A7 P (R-3m), +0.5% uniaxial strain along [1-100]; HSE06+D3(BJ); calculated electronic band gap 0.00 eV; vs experiment: unstrained P (orthorhombic black phosphorus (A17), Cmce): band gap 0.35 eV
magnesium zinc mercury telluride (Mg2ZnHg4Te7) (R3m); DFT-PBEsol; calculated electronic band gap 0.00 eV